DFT results

Li$_7$BiS$_2$ (lithium bismuth sulfide) [No. 12] by DD-r²SCANH with spin-orbit coupling => excess of the least direct gap over the band gap by DD-r2SCANH 0.12 eV
AgZnSiO$_2$(BO$_3$) [No. 170] by hybrid DFT (HSE06) => calculated least direct gap 3.63 eV
Na$_{11}$Sb$_3$S$_{16}$ (110) surface [No. 1] by DFT (r2SCAN) => surface energy 0.25 J/m2
La$_4$SeSI$_4$ [No. 166] by optB86b-vdW => calculated band gap 0.00 eV
Cs$_2$CuGaP$_2$ (cesium copper gallium phosphide) [No. 84] by DFT (r2SCAN) => magnetic moment 0.00 μB/atom
Ni$_3$IrAs$_4$S$_4$ (100) surface [No. 1], nonmagnetic calculation by DFT (r2SCAN) => surface energy 0.48 J/m2
Mn$_4$Co$_4$Rh$_4$SnSb$_3$ [No. 123] by DFT (r2SCAN) => volume 14.4 Å³/atom
V$_{13}$WS$_{26}$ (vanadium tungsten sulfide) [No. 147], (0001)-oriented surface by DFT (r2SCAN) => adsorption energy of whole CH4 in r2SCAN -0.39 eV
PbSnS$_2$ (lead tin sulfide) [No. 14] by HSE06+D3 => calculated band gap 1.37 eV [experimental value: PbSnS2 (Pnma): optical gap = 1.05 eV]
VCr$_2$C (vanadium chromium carbide) [No. 63] by DFT (r2SCAN) => density 7.03 g/cm³, energy above competing phases 199 meV/atom, cohesive energy 4.92 eV/atom, states at Fermi level 0.72 per eV per atom
Cu5Co6O12 [R3m] by r²SCAN+U+rVV10 => formation energy -1.01 eV/atom
KLiRa$_7$Ni$_7$C$_{16}$ [No. 6] by DFT (r2SCAN) => density 5.21 g/cm³, energy above competing phases 43 meV/atom, cohesive energy 5.24 eV/atom
PbO [I41/a] by hybrid DFT (HSE06) => volume 25.3 Å³/atom [experimental value: PbO (P4/nmm): volume = 19.64 Å³/atom (diffraction)]
TcTe7S4O27F [P1] by hybrid DFT (HSE06) => calculated band gap 3.84 eV
CaGe$_2$O$_5$ [No. 55] by DFT (r2SCAN) => shear modulus 92 GPa, Young's modulus 234 GPa
OsC$_2$O$_2$I$_2$ [No. 2] by DD-r²SCANH with spin-orbit coupling => calculated band gap 4.07 eV